Computed values

At the PBE level, shandite Co₃Sn₂S₂ ((101̄0) biaxial strain, ε = +4.5%) shows a magnetic moment of 0.14 Bohr magnetons per atom. As measured, unstrained Co3Sn2S2 (shandite, R-3m) has a saturation moment per atom of 0.1329 μB (magnetometry).

At the PBEsol level, C14 ZrMn₂ (+1.5% [112̄0] uniaxial strain) shows a magnetic moment of 0.31 Bohr magnetons per atom.

According to PBE+rVV10L, Al5InGa2Sb2As6 (Pm) has a volume per atom of 25.5 Å3/atom.

According to LAK, HfO2 (P42/nmc) has a calculated smallest direct gap of 5.537 eV. As measured, HfO2 (phase not stated) has a smallest direct gap of 5.9 eV.

At the r2SCAN+rVV10 level, a two-dimensional structure of GeBiSbS₄ (+1% equibiaxial in-plane strain) (remark: doubtful) shows an electron affinity of 5.08 eV.

At the LDA level, SrSnO2 (P4mm) shows an electron effective mass m* of 0.82 m_0.

According to PBEsol, the zinc nickel oxide ZnNi₂O₄ (Fd3̄m) has a volume per atom of 9.7 Å3/atom.

At the PBEsol level, HfW2CN2 (P3m1) shows a volume per atom of 10.6 Å3/atom.

At the PBE+U level, the sodium lutetium cobalt oxide NaLuCo₆O₈ (R3̄) shows a volume per atom of 11.3 Å3/atom.

According to revTPSS, the Ca-Cd-Sn compound CaCdSn₂ (P4/mmm) ((001) biaxial strain, ε = +1.2%) has an electronic density of states near the Fermi level (within about 0.2 eV) of 0.387 states/eV per atom, an energy difference ΔE with respect to the unstrained lattice of 0.918 meV per atom and a mean biaxial stress (tension positive) of 1.007 GPa.

At the LDA level, ordered Hf₀.₅Zr₀.₅Se₁.₅Te₀.₅ (P3m1) (+1% (0001) biaxial strain, out-of-plane dimension fixed) shows a calculated bandgap energy of 0.00 eV.

At the PET-OMat-S (machine-learned potential) level, the Fe-Co-Tl-Ga compound Fe₂Co₄TlGa (R3̄m) shows a c44 of 58.30 GPa.

According to PET-OMAD-S (machine-learned potential), GeSiS2Se2 (P1) (P1 order with 58% unlike pairs) has a formation energy of -0.41 eV atom⁻¹.

According to PBE, the lead zirconium oxide PbZrO₃ (P4mm) ((001) biaxial strain, ε = -1.5%) has a lowest zone-center optical phonon frequency (negative if imaginary) of -33.27 cm-1 and a one-third of the trace of the high-frequency dielectric tensor of 5.945. Experimentally, unstrained PbZrO3 (Pbam) has an electronic permittivity of 4.8.

At the PET-OMat-S (machine-learned potential) level, AuCu3-type YTl₃ (Pm3̄m) shows a K0 of 45 GPa.

At the SevenNet-l3i5 (machine-learned potential) level, the indium aluminum antimonide InAl₂Sb₃ (I4̄m2) shows a lowest zone-center optical phonon frequency (negative if imaginary) of 42.73 cm-1.

According to B3LYP, antifluorite Li₂Te (pressurized to 0.5 GPa) has a calculated bandgap energy of 4.35 eV.

According to GW (G₀W₀@PBE), zincblende CdTe (F4̄3m) has a calculated bandgap energy of 1.37 eV. In experiments on it, the band gap is 1.45 eV (cubic).

At the optB88-vdW level, pseudobrookite-type MgTi₂O₅ ((100) biaxial strain, ε = -2%) shows a calculated smallest direct gap of 2.867 eV. In the lab, unstrained MgTi2O5 (Cmcm) shows a band gap of 3.6 eV (298 K).

At the PBE level, wurtzite GaN (P63mc) (at 10 GPa) shows a calculated bandgap energy of 2.27 eV. Measurements on GaN (2H, P63mc) at ambient pressure find a band gap of 3.4 eV.

At the PBE level, the copper mercury carbide Cu₃HgC (Pm3̄m) shows a K0 of 136 GPa.

At the Tersoff (force field) level, GeSi₂ (C2/m) ((001) biaxial strain, ε = +3%) shows a volume per atom of 21.6 Å3/atom.

At the MACE-MPA-0 (machine-learned potential) level, the tantalum niobium nitride Ta₂NbN₃ (Imm2) shows a volume per atom of 11.4 Å3/atom.

According to PBEsol, the gold sulfide AuS (P6₃mc) has an a of 3.812 Å, a lattice parameter c of 6.765 Å and a crystallographic density Dx of 8.937 g/cm^3.

At the PBEsol level, the Mo-Ag compound MoAg (Cmmm) shows a volume per atom of 15.7 Å3/atom.

At the HSE06@PBE level, Mg3SeTe2 (Imm2) (+2.25% biaxial strain in the (010) plane) shows a calculated bandgap energy of 2.86 eV.

According to LDA, Mg2GeZnO4 (P4/mmm) (remark: doubtful: it includes the strain energy of another functional's geometry) has a formation energy of -2.05 eV atom⁻¹.

According to MACE-MPA-0 (machine-learned potential), the vanadium zinc arsenide VZnAs (C2) has a formation energy of -0.06 eV atom⁻¹.

According to PBEsol, the Ag-In-Bi compound Ag₃In₃Bi₂ (Pm) has a volume per atom of 23.8 Å3/atom.

At the PBEsol level, TaTiRu2 (P4/mmm) (+3% biaxial strain in the (100) plane) shows a volume per atom of 15.3 Å3/atom.

According to SevenNet-l3i5 (machine-learned potential), MnFePtNi (Pmmm) (+1.6% biaxial strain in the (010) plane) has a volume per atom of 12.8 Å3/atom.

At the LDA level, Pb2Sn8Se5Te5 (Cm) (-0.8% biaxial strain in the (001) plane) shows an energy difference ΔE with respect to the unstrained lattice of 0.902 meV per atom and a mean biaxial stress (tension positive) of -0.659 GPa.